{"formula": "Sr(N3)2", "sg": "Fddd", "xc": "r²SCANh", "V/N [A^3/atom]": 14.9}
{"formula": "3C-SiC", "sg": "F-43m", "xc": "rVV10", "V/N [A^3/atom]": 10.6, "lab value": "volume 10.35 Å³/atom (diffraction)"}